TM run on CaBi₂O₆ [No. 162], -0.5% biaxial strain in the (10-10) plane finished: directional harmonic mean hole mass ⟨1/m_h*⟩⁻¹ = 3.678 m₀
PBEsol run on Mg2ZnSe2Te [I-4m2] finished: Hill-averaged shear modulus G_H = 15.61 GPa, polycrystalline Young's modulus (Hill) = 42.25 GPa, elastic stiffness c11 = 76.29 GPa, elastic stiffness c12 = 26.07 GPa, elastic stiffness c13 = 41.31 GPa
HSE06 run on orthorhombic CsPbBr₃, -1.6% uniaxial strain along [010] finished: theoretical smallest valence-to-conduction band gap at the same k-point = 3.899 eV, median optical excitation energy = 6.951 eV
MS1 run on cubic perovskite TlNiF₃ finished: theoretical bandgap energy = 2.83 eV
r2SCAN run on BaSrTiRuO₆ [No. 216], +4.5% uniaxial strain along [111] finished: density of states within about 0.2 eV of the Fermi energy = 0.223 states/eV per atom, near-E_F spin polarization = -100 %, largest atomic spin magnetic moment = 1.256 Bohr magnetons, energy relative to the unstrained structure = 19.31 meV atom⁻¹, uniaxial stress (+ tensile, − compressive) = 11.03 GPa
PBEsol run on B2 TiRu finished: density of states within about 0.2 eV of the Fermi energy = 0.262 states/eV per atom, average Fermi velocity = 6.890 10⁵ m/s, Hill-averaged shear modulus G_H = 116.9 GPa, polycrystalline Young's modulus (Hill) = 300.9 GPa, elastic stiffness c11 = 452.4 GPa, elastic stiffness c12 = 126.3 GPa
HISS run on Ti₃TaMn₄ [No. 12] (remark: doubtful: it includes the strain energy of another functional's geometry) finished: energy difference ΔE with respect to the Pmmm ordered configuration = -3.180 meV atom⁻¹
r2SCAN run on Eu₂HgSeTe₂ [No. 139] finished: density of states within about 0.2 eV of the Fermi energy = 1.532 states/eV per atom, near-E_F spin polarization = 89.28 %, largest atomic spin magnetic moment = 6.417 Bohr magnetons
r2SCAN run on α-WO₃ [No. 129] finished: volume per atom = 14.0 Å³ per atom; vs measured: volume 13.83 Å³/atom (diffraction)
PBEsol run on pyrite-type SiN₂, -2.4% uniaxial strain along [001] finished: CBM effective mass = 0.66 m₀
r2SCAN run on Ti₆Nb₃FeRu₂ [No. 65], -3% uniaxial strain along [100] finished: volume per atom = 15.7 Å³ per atom
r2SCAN+D3(BJ) run on Ti4AlN3 [P63/mmc], +1% biaxial strain in the (10-10) plane finished: energy relative to the unstrained structure = 3.169 meV atom⁻¹, ⟨σ_∥⟩ (tension positive) = 4.545 GPa
EAM (force field) run on Ti₂Ni₃Cu₃ [No. 155] finished: Hill-averaged shear modulus G_H = 18.74 GPa, polycrystalline Young's modulus (Hill) = 53.10 GPa, elastic stiffness c11 = 133.4 GPa, elastic stiffness c12 = 99.62 GPa, elastic stiffness c13 = 80.76 GPa, elastic stiffness c33 = 167.5 GPa
WC run on Ba₂HfO₄ [No. 139], +0.5% biaxial strain in the (110) plane finished: theoretical bandgap energy = 3.35 eV
BEEF-vdW run on Zr₂NbFe₂ [No. 71] finished: theoretical bandgap energy = 0.00 eV
mBJ run on ordered CdS₀.₈Se₀.₂ [No. 87], +1% uniaxial strain along [001] finished: median optical excitation energy = 5.523 eV
r2SCAN+D3(BJ)-ATM run on Rb₂SiSb₂ [No. 72], +1% biaxial strain in the (010) plane finished: volume per atom = 39.2 Å³ per atom
vdW-DF3-opt1 run on C [No. 166], -1% uniaxial strain along [0001] finished: volume per atom = 8.8 Å³ per atom; vs measured: unstrained C (Fd-3m): volume 5.67 Å³/atom (313 K, diffraction)
HSEsol run on Mn2IrRh2PtAl2 [P-4m2] finished: total magnetic moment per atom = 1.17 μB per atom
HISS run on Nb₆FeSb₂ [No. 189] finished: lowest zone-center optical phonon frequency (negative if imaginary) = 76.49 cm⁻¹
LDA run on NaPb₂GaO₄ [No. 121], on the lattice of NaCd2GaO4 finished: theoretical smallest valence-to-conduction band gap at the same k-point = 1.042 eV
MACE-MPA-0 (machine-learned potential) run on CoPtPd₂Si₄ [No. 6] finished: formation energy per atom = -0.58 eV atom⁻¹
r2SCAN run on wurtzite InP [P63mc] finished: elastic stiffness c33 = 136.8 GPa, elastic stiffness c44 = 28.42 GPa, polycrystalline Poisson's ratio ν (Hill average) = 0.284, H_V (empirical estimate) = 5.172 GPa, longitudinal sound velocity v_l (polycrystalline) = 4.915 km s⁻¹, S-wave velocity of the polycrystalline material = 2.698 km s⁻¹; vs measured: InP (F-43m): Poisson's ratio 0.36, microindentation hardness 4.1 GPa, transverse speed of sound 3.08 km/s; InP (zincblende, F-43m): longitudinal speed of sound 5.13 km/s (300 K)
PBEsol run on WTi [No. 35], on the lattice of WMo finished: density of states within about 0.2 eV of the Fermi energy = 1.344 states/eV per atom